| crystal | symmetry | system | lab value | functional | remark | result |
|---|---|---|---|---|---|---|
| L12 Au3Cu | - | [110], [001] shear strain component = +3.6% | - | MS2 | doubtful: the k-mesh, or the interpolation on it, may be too coarse | near-Fermi-level density of states (DOS, window half-width ≈ 0.2 eV) 0.296 states/eV per atom; Fermi-surface average of vF 8.659 10⁵ m/s |
| Si3C | P3m1 | at 10 GPa | - | WC | - | near-Fermi-level density of states (DOS, window half-width ≈ 0.2 eV) 0.310 states/eV per atom; Fermi-surface average of vF 6.660 10⁵ m/s |
| Sc2Au2C | R-3m, rhombohedral | - | - | r2SCAN+D3(BJ)+SOC | - | near-Fermi-level density of states (DOS, window half-width ≈ 0.2 eV) 0.214 states/eV per atom |
| YPdZn4 | R3m | - | - | SG4 | - | near-Fermi-level density of states (DOS, window half-width ≈ 0.2 eV) 0.518 states/eV per atom |
| MgIrGa | I4mm, tetragonal | - | - | GGA-PBEsol | - | near-Fermi-level density of states (DOS, window half-width ≈ 0.2 eV) 0.405 states/eV per atom; Fermi-surface average of vF 3.402 10⁵ m/s |
| MnNbPt2 | P4/mmm | - | - | LDA (VWN) | - | near-Fermi-level density of states (DOS, window half-width ≈ 0.2 eV) 0.389 states/eV per atom; Fermi-surface average of vF 4.366 10⁵ m/s; spin polarization near EF -64.02 %; highest spin magnetic moment among all atomic sites 2.533 μB |
| Ti3NbNi2 | P4/mmm, tetragonal | - | - | BEEF-vdW | - | near-Fermi-level density of states (DOS, window half-width ≈ 0.2 eV) 1.415 states/eV per atom |
| YNiAuZn | R3m, rhombohedral | - | - | MS-PBEl | - | near-Fermi-level density of states (DOS, window half-width ≈ 0.2 eV) 0.560 states/eV per atom; Fermi-surface average of vF 5.449 10⁵ m/s |
| HfW2TiSi4 | Pm | - | - | optB88-vdW | - | near-Fermi-level density of states (DOS, window half-width ≈ 0.2 eV) 0.347 states/eV per atom |
| Ba2CuAu | R3m | on the lattice of Ba2CuZn | - | HSE | - | near-Fermi-level density of states (DOS, window half-width ≈ 0.2 eV) 0.591 states/eV per atom; Fermi-surface average of vF 4.005 10⁵ m/s |
| BaMgIn3 | I-4m2 | +1% biaxial strain in the (001) plane, other dimensions held | - | vdW-DF-C09 | - | near-Fermi-level density of states (DOS, window half-width ≈ 0.2 eV) 0.333 states/eV per atom; E_strain 1.701 meV/atom; mean in-plane normal stress in the tension-positive convention 0.843 GPa |
| Ru3AlNi2 | P3m1, trigonal | - | - | GGA-PBEsol | - | near-Fermi-level density of states (DOS, window half-width ≈ 0.2 eV) 0.827 states/eV per atom |
| SrMgAgZn | R3m | - | - | AM05 | - | near-Fermi-level density of states (DOS, window half-width ≈ 0.2 eV) 0.551 states/eV per atom; Fermi-surface average of vF 6.402 10⁵ m/s |
| TiSn2Se6 | R-3, rhombohedral | - | - | mBEEF | - | near-Fermi-level density of states (DOS, window half-width ≈ 0.2 eV) 0.330 states/eV per atom |
| YCo4Ga | F-43m, cubic | under uniaxial strain of -3% in the [001] direction | unstrained YCo4Ga (alloy, P6/mmm): ordered moment 0.7 μB (for Co, 2 K, powder neutron diffraction) | r²SCAN | - | near-Fermi-level density of states (DOS, window half-width ≈ 0.2 eV) 0.889 states/eV per atom; spin polarization near EF -44.56 %; highest spin magnetic moment among all atomic sites 1.800 μB; E_strain -3.862 meV/atom; σ_uniaxial (tensile > 0) 1.002 GPa |
| La2Zn2GeSn | P-6m2 | - | - | DFT-LDA | - | near-Fermi-level density of states (DOS, window half-width ≈ 0.2 eV) 0.755 states/eV per atom |
| YZnNiSn2 | I-4m2, tetragonal | - | - | GGA-PBEsol | - | near-Fermi-level density of states (DOS, window half-width ≈ 0.2 eV) 0.237 states/eV per atom |
| L12 ZrRh3 | - | - | - | HSE | - | near-Fermi-level density of states (DOS, window half-width ≈ 0.2 eV) 0.568 states/eV per atom; Fermi-surface average of vF 6.140 10⁵ m/s |
| ScCu4ZnAl2 | P4/mmm, tetragonal | - | - | HSE | - | near-Fermi-level density of states (DOS, window half-width ≈ 0.2 eV) 0.273 states/eV per atom |
| LaPdGaSn | R3m, rhombohedral | in the LaPdGaAl lattice | - | GGA-PBEsol | - | near-Fermi-level density of states (DOS, window half-width ≈ 0.2 eV) 0.526 states/eV per atom; Fermi-surface average of vF 4.863 10⁵ m/s; Drude plasma energy ħω_p averaged over directions 4.231 eV; in-plane Drude plasma frequency 4.551 eV; c-axis Drude plasma frequency 3.504 eV; ⟨ρλ⟩ (orientational average) 14.67 10⁻¹⁶ Ω m² |
| HfSnSi2CGe3 | Cm, monoclinic | - | - | GGA-PBEsol | - | near-Fermi-level density of states (DOS, window half-width ≈ 0.2 eV) 0.253 states/eV per atom |
| LaLuZrGa2 | I-4m2, tetragonal | - | - | optB88-vdW | - | near-Fermi-level density of states (DOS, window half-width ≈ 0.2 eV) 1.055 states/eV per atom |
| LaNiBi2 | P4/nmm, tetragonal | - | - | DFT-LDA | - | near-Fermi-level density of states (DOS, window half-width ≈ 0.2 eV) 0.698 states/eV per atom |
| Sr2PtZn3 | R-3m | - | - | WC | - | near-Fermi-level density of states (DOS, window half-width ≈ 0.2 eV) 0.582 states/eV per atom |